ordered Ge$_{0.5}$Si$_{0.5}$O$_{2}$ [F-43m] by PBEsol => shear modulus (Hill average) 41.02 GPa, Young's modulus (Hill average) 111.5 GPa, elastic constant C11 159.6 GPa, elastic constant C12 117.5 GPa, elastic constant C44 63.90 GPa
low quartz (silicon(IV) oxide), +1.2% uniaxial strain along [0001] by PBEsol (remark: without LO-TO splitting) => highest zone-center phonon frequency 1143 cm⁻¹ [measured: unstrained SiO2 (P3221): highest zone-centre phonon 1157 cm⁻¹ (1.5 K, infrared reflectivity fit)]
α-gallium(III) phosphate [P3$_{1}$21], +4.5% shear strain between [1-100] and [0001] by r2SCANh (remark: doubtful: it includes the strain energy of another functional's geometry) => energy relative to the unstrained cell 3.404 meV/atom
Ge2BiSb3Se8 [C222] by PBE => volume 27.5 Å³ per atom
MoTiB$_{2}$ [I4$_{1}$md] by SevenNet-0 (machine-learned potential) => volume 10.4 Å³ per atom
HfVN$_{2}$ [P4/mmm] by PET-OMat-S (machine-learned potential) (remark: not the ground state) => lowest optical phonon at the zone centre (negative if imaginary) 126.1 cm⁻¹
tin antimonide [P6/mmm] by PBEsol => density of states within about 0.2 eV of the Fermi level 0.509 states/eV per atom, mean Fermi velocity 13.63 10⁵ m/s
ordered In$_{0.125}$Ga$_{0.125}$Al$_{0.75}$N [Pm] by LDA (remark: doubtful: it includes the strain energy of another functional's geometry) => formation energy -1.42 eV per atom
VMnN [I41md], +4.5% uniaxial strain along [100] by PBE (remark: doubtful) => calculated band gap 0.00 eV
ordered In$_{0.4}$Ga$_{0.6}$As [I-4m2], +2.25% uniaxial strain along [110] by LDA (remark: without LO-TO splitting) => highest zone-center phonon frequency 264 cm⁻¹ [measured: unstrained In0.4Ga0.6As (alloy, F-43m): highest zone-centre phonon 260 cm⁻¹ (far-infrared reflectivity)]
wurtzite indium monoantimonide, +0.75% shear strain between [0001] and [11-20] by r2SCAN => energy relative to the unstrained cell 0.101 meV/atom, shear stress 0.123 GPa
ordered Sc$_{0.5}$In$_{0.5}$N [R-3m], +2% biaxial strain in the (10-10) plane by MACE-MPA-0 (machine-learned potential) (remark: without LO-TO splitting) => highest zone-center phonon frequency 484 cm⁻¹
zinc-blende Sn$_{0.5}$Ge$_{0.5}$, at 1.5 GPa by PET-OMat-S (machine-learned potential) (remark: without LO-TO splitting) => highest zone-center phonon frequency 230 cm⁻¹
Ag2S [Pn-3m] by PBE (remark: without LO-TO splitting) => highest zone-center phonon frequency 349 cm⁻¹
defect chalcopyrite CdAl$_{2}$Te$_{4}$, +2% uniaxial strain along [100], other dimensions held by PBE => energy relative to the unstrained cell 1.617 meV/atom, uniaxial stress, positive in tension 0.758 GPa
Cr$_{3}$Ge [Pm-3m] by MACE-MPA-0 (machine-learned potential) => formation energy 0.14 eV per atom
Ta$_{2}$Ti$_{2}$CN [Pm] by PBEsol => density of states within about 0.2 eV of the Fermi level 0.506 states/eV per atom
CoNiCu [P3m1] by PBEsol => density of states within about 0.2 eV of the Fermi level 1.055 states/eV per atom, mean Fermi velocity 3.005 10⁵ m/s, spin polarisation near the Fermi level -67.58 %, largest spin moment on one atom 1.565 μB, Drude plasma energy (mean over directions) 6.297 eV, Drude plasma energy (in the basal plane) 6.416 eV
ordered ScGa$_{0.5}$Al$_{0.5}$O$_{3}$ [P-6m2], at 12 GPa by GLLB-SC => hole mass (harmonic mean over directions) 1.453 m_e
MgCu2 [Fd-3m] by PET-OMat-S (machine-learned potential) => volume 14.4 Å³ per atom [measured: volume 14.42 Å³/atom (diffraction)]
cuprite red copper oxide by PBE => lattice constant a 4.309 Å, density 5.941 g/cm³, mean distance to the nearest neighbour 1.866 Å, shortest distance from Cu to its first shell of neighbours 1.866 Å, longest distance from Cu to its first shell of neighbours 1.866 Å [measured: a = 4.26 Å (cubic), density 6 g/cm³ (cubic)]
AlHg [P-6m2] by PET-MAD-S 1.6 (machine-learned potential) (remark: doubtful: it relaxed to a cell whose proportions differ from the given one's by over 8%) => volume 20.1 Å³ per atom
Ge$_{2}$Si [I4/mmm] by PBE => density 5.138 g/cm³, mean distance to the nearest neighbour 2.724 Å, lattice constant a 3.255 Å, lattice constant c 10.58 Å, shortest distance from Si to another atom 2.724 Å
rock-salt zinc monoxide, +2% uniaxial strain along [110], other dimensions held by PBEsol (remark: without LO-TO splitting) => highest zone-center phonon frequency 240 cm⁻¹ [measured: unstrained ZnO (P63mc): highest zone-centre phonon 551.7 cm⁻¹ (single crystal, 10 K, inelastic neutron scattering)]